NbFeCoSi (No. 216), ε_[110] = -1.5%, uniaxial by PBEsol -> mass per unit volume 8.059 g/cc, mean NN distance 2.490 Å, shortest Fe–X distance (X in the first shell) 2.490 Å, longest Fe bond length in the first coordination shell 2.527 Å, average transverse strain 0.539 %
Cu<sub>2</sub>Co<sub>3</sub>Ni<sub>3</sub> (No. 166) by PBE -> volume 11.2 Å³ per atom
Hf<sub>3</sub>ZrS<sub>8</sub> (No. 115) by vdW-DF-C09 -> calculated energy band gap 0.60 eV
SnO (No. 216) by LDA -> volume 19.1 Å³ per atom; vs expt.: SnO (P4/nmm): volume = 18.13 Å³/atom (296 K, diffraction)
HfWO<sub>5</sub> (No. 31), ε_[001] = -1%, uniaxial by revTPSS -> calculated minimum direct band gap 0.958 eV
Ge<sub>5</sub>Si (No. 156), -1% (0001) biaxial strain by Tersoff (force field) -> lowest q = 0 optical phonon frequency ν<sub>opt</sub> (minus sign if imaginary) 95.57 cm^-1
w-BN, ε_[0001] = -1.5%, uniaxial by non-SCC DFTB (tight binding) -> hole eff. mass (directional harmonic avg.) 0.796 m_0, ΔE vs. the undeformed cell 3.377 meV atom⁻¹, applied uniaxial stress (σ > 0 for tension) -11.69 GPa
RuCo<sub>2</sub>NiSi<sub>8</sub> (No. 12), pressure: 6 GPa by LDA -> density of states within about 0.4 eV of the Fermi energy 0.351 states/eV per atom
Ga<sub>7</sub>P<sub>4</sub>As<sub>3</sub> (No. 160) by PET-OMAD-S (machine-learned potential) -> volume 21.2 Å³ per atom
WS3 (I4/mcm), at 3 GPa by rev-vdW-DF2 -> volume 20.7 Å³ per atom
Pb<sub>4</sub>S<sub>3</sub>Se (No. 47), -3.6% (001) biaxial strain by PBEsol -> volume 25.2 Å³ per atom
Mg<sub>2</sub>HfZrO<sub>6</sub> (No. 123) by LDA -> heat of formation -2.91 eV/atom
InGa<sub>5</sub>Te<sub>6</sub>, isolated sheet, biaxial in-plane strain ε = +1.2% by LDA -> ionization energy 5.13 eV
Li<sub>2</sub>TaAsO<sub>6</sub> (No. 146), -1.2% (0001) biaxial strain by PBE -> strain perpendicular to the (0001) plane 0.769 %
Sr<sub>2</sub>LaNbO<sub>6</sub> (No. 25), -1.5% (001) biaxial strain by PBEsol -> length of lattice vector a 3.933 Å, b lattice parameter 7.714 Å, lattice constant c 5.572 Å, mass per unit volume 4.941 g/cc, mean NN distance 2.085 Å, shortest O–X distance (X in the first shell) 1.845 Å
Ca<sub>2</sub>Y<sub>2</sub>CSb<sub>2</sub> (No. 187), lattice parameters set to Ca<sub>2</sub>Y<sub>2</sub>CAs<sub>2</sub> values by PBEsol (remark: doubtful) -> density of states within about 0.2 eV of the Fermi energy 0.126 states/eV per atom
SrAlSiH (No. 156) by rVV10 -> calculated minimum direct band gap 1.299 eV
PbSi<sub>3</sub>Ge<sub>4</sub> (No. 115) by MACE-MPA-0 (machine-learned potential) -> Voigt–Reuss–Hill shear modulus 25.13 GPa, aggregate Young's modulus Y (VRH) 65.73 GPa, C11 100.3 GPa, C12 30.31 GPa, C13 43.69 GPa, C33 78.18 GPa
NbWS<sub>4</sub> (No. 187), +2% (0001) biaxial strain by PBE+D3(BJ) -> length of lattice vector a 3.288 Å, lattice constant c 11.94 Å, mass per unit volume 6.017 g/cc, mean NN distance 2.449 Å, shortest Nb–X distance (X in the first shell) 2.462 Å, longest Nb bond length in the first coordination shell 2.462 Å
Pr2Ni2Cd (P4/mbm) by PBE -> heat of formation -0.35 eV/atom
InGa<sub>4</sub>As<sub>2</sub>Sb<sub>3</sub> (No. 119) by PET-OMAD-S+D3(BJ) (machine-learned potential) (remark: without LO-TO splitting) -> maximum zone-center phonon frequency (no LO-TO splitting) 249 cm^-1
BaSr3Mn4O12 (P-6m2) by PBE+U -> length of lattice vector a 5.567 Å, lattice constant c 9.275 Å
Cr<sub>4</sub>GaTlC<sub>2</sub> (No. 187) by PET-OMat-S (machine-learned potential) -> heat of formation 0.01 eV/atom
Sn<sub>3</sub>Si (No. 115) by PBEsol -> volume 30.7 Å³ per atom